Lattice thermal conductivity at 300 K: calculated and measured

Mo (Im-3m)
- calculated, DFT-r2SCAN: 91 W/(m K)
- measured: 145 W/(m K) (thermal conductivity, bcc)
- measured: 138 W/(m K) (thermal conductivity, 99.9% purity)
- measured: 142 W/(m K) (thermal conductivity, >99% pure)
- measured: 1.46 W/(cm K), or 146 W/(m K) (thermal conductivity, drawn)

LiLuF4 (I41/a)
- calculated, DFT-r2SCAN: 5.3 W/(m K)
- calculated, Boltzmann equation in r2SCAN: 5.3 W/(m K)
- calculated, Boltzmann equation in the hybrid HSE06: 4.8 W/(m K)
- measured: 6 W/(m K) (thermal conductivity, scheelite, 300 K)

YNiSb (F-43m)
- calculated, PET-OMAD-S (machine-learned potential): 8.286 W/(m K)
- calculated, DFT-PBEsol: 9.561 W/(m K)
- calculated, Boltzmann equation in PET-MAD, on a structure that the potential relaxed and DFT didn't, by the Boltzmann equation in a learned potential: 6.93 W/(m K)
- calculated, PET-MAD-S 1.6 (machine-learned potential): 6.833 W/(m K)
- calculated, Boltzmann equation in r2SCAN+rVV10: 9.77 W/(m K)
- calculated, DFT-r2SCAN: 9.084 W/(m K)
- calculated, PET-OMat-S (machine-learned potential): 8.082 W/(m K)
- calculated, Boltzmann equation in r2SCAN: 9.1 W/(m K)
- measured: 2.3 W/(m K) (thermal conductivity, 300 K, lattice part)

LaF3 (P-3c1)
- calculated, DFT-r2SCAN: 1.5 W/(m K)
- measured: 0.051 W/(cm K), or 5.1 W/(m K) (thermal conductivity, tysonite, single crystal)
- measured: 0.0512 W/(cm K), or 5.12 W/(m K) (thermal conductivity, single crystal, 297.2 K)
- measured: 5.4 W/(m K) (thermal conductivity, hexagonal, 250 K)
- measured: 0.0536 W/(cm K), or 5.36 W/(m K) (thermal conductivity, single crystal, 273.8 K)

α-TeO2
- calculated, DFT-r2SCAN: 3.2 W/(m K)
- calculated, Boltzmann equation in the hybrid HSE06, by the Boltzmann equation in HSE06: 3.16 W/(m K)
- calculated, Boltzmann equation in the hybrid HSE06: 3.2 W/(m K)
- measured: 3 W/(m K) (thermal conductivity, paratellurite, single crystal)

ZrCoBi (F-43m)
- calculated, DFT-PBEsol: 17.66 W/(m K)
- calculated, PET-OMat-S (machine-learned potential): 15.96 W/(m K)
- calculated, PET-MAD-S 1.6 (machine-learned potential): 15.36 W/(m K)
- calculated, DFT-r2SCAN: 17.55 W/(m K)
- calculated, Boltzmann equation in r2SCAN: 17.2 W/(m K)
- measured: 9 W/(m K) (thermal conductivity, polycrystal, 295 K, less the electrons' part)
- measured: 16.2 W/(m K) (thermal conductivity, polycrystal, 98.1% dense, 295 K, less the electrons' part, laser flash)

KTaO3 (Pm-3m)
- calculated, Boltzmann equation in r2SCAN: 9.6 W/(m K)
- calculated, Boltzmann equation in the hybrid HSE06, by the Boltzmann equation in HSE06: 6.43 W/(m K)
- calculated, Boltzmann equation in the hybrid HSE06: 6.4 W/(m K)
- calculated, Boltzmann equation in PET-MAD, on a structure that the potential relaxed and DFT didn't, by the Boltzmann equation in a learned potential: 5.47 W/(m K)
- calculated, PET-OMAD-S (machine-learned potential): 15.23 W/(m K)
- calculated, PET-OMat-S (machine-learned potential): 10.78 W/(m K)
- measured: 13.4 W/(m K) (thermal conductivity, 300 K, 3-omega)
- measured: 13.1 W/(m K) (thermal conductivity, 300 K)

PtSb2 (Pa-3)
- calculated, Boltzmann equation in PET-MAD, on a structure that the potential relaxed and DFT didn't, by the Boltzmann equation in a learned potential: 14.8 W/(m K)
- measured: 0.4 W/(cm K), or 40 W/(m K) (thermal conductivity, single crystal, 300 K, total, about 25% from carriers)
- measured: 0.39 W/(cm K), or 39 W/(m K) (thermal conductivity, single crystal, 300 K, p-type sample, intrinsic range)

AlB2-type TiB2
- calculated, DFT-r2SCAN: 140 W/(m K)
- measured: 64.4 W/(m K) (thermal conductivity, 300 K)
- measured: 65 W/(m K) (thermal conductivity, ceramic, 300 K)
- measured: 64 W/(m K) (thermal conductivity, ceramic, hot-pressed monolithic, approximate value)

CaSnO3 (Pnma)
- calculated, Boltzmann equation in the hybrid HSE06: 6.67 W/(m K)
- calculated, Boltzmann equation in r2SCAN: 6.86 W/(m K)
- calculated, Boltzmann equation in the hybrid HSE06, by the Boltzmann equation in HSE06: 6.67 W/(m K)
- calculated, DFT-r2SCAN: 6.8 W/(m K)
- measured: 0.0333 W/(cm K), or 3.33 W/(m K) (thermal conductivity, ceramic, 338.6 K, sample density 5.08 g/cm3, water absorption 0.57%, longitudinal heat flow)
- measured: 0.03 W/(cm K), or 3 W/(m K) (thermal conductivity, 337.4 K, specimen density 5.08 g/cm3, 0.57% water absorption, second run)

ZnCr2Se4 (Fd-3m)
- calculated, DFT-r2SCAN: 13 W/(m K)
- measured: 3.1 W/(m K) (thermal conductivity, polycrystal, 295 K, comparison method at room temperature)

half-Heusler HfCoSb (F-43m)
- calculated, DFT-r2SCAN: 22 W/(m K)
- calculated, Boltzmann equation in r2SCAN: 22.3 W/(m K)
- calculated, Boltzmann equation in the hybrid HSE06, by the Boltzmann equation in HSE06: 23.39 W/(m K)
- measured: 17 W/(m K) (thermal conductivity, 300 K)
- measured: 14.5 W/(m K) (thermal conductivity, polycrystal, 300 K, laser flash)
- measured: 12 W/(m K) (thermal conductivity, polycrystal, 300 K, measured total)